Computed values

- TaPt<sub>2</sub>S<sub>4</sub>Se<sub>2</sub> [#164], P replacing Se, 1 of 8 replaced: PET-OMAD-S (machine-learned potential) (remark: doubtful: it includes the strain energy of another functional's geometry) substitution energy E<sub>sub</sub> 0.52 eV
- WMoSi4, (100) film, about 8 Å thick ({001} on the underlying tetragonal axes), with Al for the outermost Si: PW91 electronic density of states near the Fermi level (within about 0.2 eV) 0.746 states/eV per atom
- tantalum(V) oxide [#65]: r2SCAN meta-GGA calculated E<sub>gap</sub> 2.63 eV; vs experimental value: Ta2O5 (phase not stated): band gap = 4.2 eV (300 K)
- SnGeSi [#8]: HSE06+D3(BJ) calculated E<sub>gap</sub> 0.67 eV
- MnFe<sub>2</sub>Ni<sub>2</sub> intermetallic [#107]: GGA-PBE heat of formation 0.04 eV/atom
- indium copper oxide InCu<sub>3</sub>O<sub>2</sub> [#166]: GGA-PBE (remark: doubtful) heat of formation -0.46 eV/atom
- BiSbSTe<sub>2</sub> [#160], freestanding sheet, 3 monolayers: PBE+D3(BJ) cleavage energy 0.57 J/m2
- Ti<sub>5</sub>Nb intermetallic [#191], Hf replacing Ti (14-fold site), 1 of 30 replaced: r2SCAN+SOC electronic density of states near the Fermi level (within about 0.4 eV) 1.139 states/eV per atom
- NbRu2Al [Fm-3m], neutral Nb vacancy, 32-atom cell: GGA-PBEsol electronic density of states near the Fermi level (within about 0.4 eV) 0.455 states/eV per atom
- BiSb<sub>3</sub>Te<sub>6</sub> [#6], freestanding sheet, 2 monolayers: DFT-LDA VBM depth below vacuum 4.99 eV
- tetragonal SrTiO3 [I4/mcm]: PET-OMat-S (machine-learned potential) V/N 12.2 A^3/atom; vs experimental value: volume = 11.84 Å³/atom (diffraction)
- indium gallium aluminum phosphide InGa<sub>3</sub>Al<sub>2</sub>P<sub>6</sub> [#156]: GGA-PBE cell length a 3.934 Å, cell length c 19.46 Å
- fluorite-type strontium difluoride, neutral vacancy on the Sr sublattice, 24 atoms per supercell: mBJ total magnetization of the cell 2 μ_B, maximum site-projected spin moment 0.250 μ_B
- ZrO2 [P42/nmc], Nb substituting for Zr, 1 in 8: GGA-PBE (remark: doubtful) maximum site-projected spin moment 0.726 μ_B
- GeSi<sub>2</sub>N<sub>4</sub> [#11], neutral vacancy on the Si sublattice (site 1 of 2), 28 atoms per supercell: HSE06+D3(BJ) (remark: doubtful) total magnetization of the cell 4 μ_B
- elemental gallium, film with its surfaces parallel to the (010) planes, ~12 Å thick, outermost Ga replaced by Hg: PBE+D3(BJ) calculated E<sub>gap</sub> 0.00 eV
- scandium bismuth aluminum oxide Sc<sub>2</sub>BiAlO<sub>6</sub> [#148]: AM05 V/N 12.4 A^3/atom
- titanium(III) nitride(110) surface, 10.4-Å-thick slab: PW91 electronic density of states near the Fermi level (within about 0.2 eV) 0.458 states/eV per atom
- wurtzite carborundum(10-10) surface, H-terminated 10.7 Å slab: HSEsol E<sub>vac</sub> − E<sub>CBM</sub> 1.94 eV
- Ag<sub>3</sub>Au<sub>3</sub>Sn<sub>2</sub> intermetallic [#187], Sb replacing Sn (site 2 of 2), 1 of 6 replaced: GGA-PBEsol (remark: doubtful) electronic density of states near the Fermi level (within about 0.4 eV) 0.275 states/eV per atom
- Ga<sub>3</sub>Al<sub>2</sub>PSb<sub>2</sub>As<sub>2</sub> [#8]: GGA-PBEsol electron band mass 0.06 m0
- CoCu<sub>2</sub> intermetallic [#12], (100) surface plane, 6.1-Å-thick slab: r2SCAN meta-GGA calculated E<sub>gap</sub> 0.00 eV
- TiSi [Cmmm], (010) surface, 12.3 Å film: WC electronic density of states near the Fermi level (within about 0.2 eV) 0.682 states/eV per atom
- Ga<sub>3</sub>TeSe<sub>2</sub> [#8], freestanding sheet, 1 layer thick: PBE0@PBE E<sub>vac</sub> − E<sub>CBM</sub> 3.21 eV
- orthorhombic MgSiN2 [Pna21], (100) surface, 10.6 Å film: GGA-PBEsol surface energy 2.04 J/m2
- gallium monophosphide: revPBE calculated E<sub>gap</sub> 1.70 eV; vs experimental value: band gap = 2.24 eV (sphalerite, 298 K)
- Na<sub>2</sub>FBr [#166]: GGA-PBEsol cell length a 3.747 Å, cell length c 18.57 Å
- strontium zirconium ruthenium oxide Sr<sub>2</sub>ZrRuO<sub>6</sub> [#87], neutral vacancy on the O sublattice (4-fold site), 30-site supercell, all Δμ = 0 relative to the elemental phases: SevenNet-0 (machine-learned potential) defect formation energy 4.01 eV
- MgZnO2 [P3m1]: PBE0 calculated widest DOS gap near the Fermi level E<sub>F</sub> 3.903 eV, calculated energy of the lowest unoccupied state relative to the highest occupied state 3.903 eV; vs experimental value: Mg0.5Zn0.5O (alloy): band gap = 4.5 eV (film)
- ZnInAlO4 [R3m], (11-20) surface, 6.6 Å film: HSE03 E<sub>vac</sub> − E<sub>CBM</sub> 4.07 eV
- In<sub>5</sub>P<sub>3</sub>As<sub>2</sub>(100) surface [#119], 6.4-Å-thick slab: TPSS VBM depth below vacuum 5.01 eV
- platinum: revPBE bulk modulus K 239 GPa; vs experimental value: bulk modulus = 282.7 GPa (fcc, 298 K, derived from single-crystal elastic constants)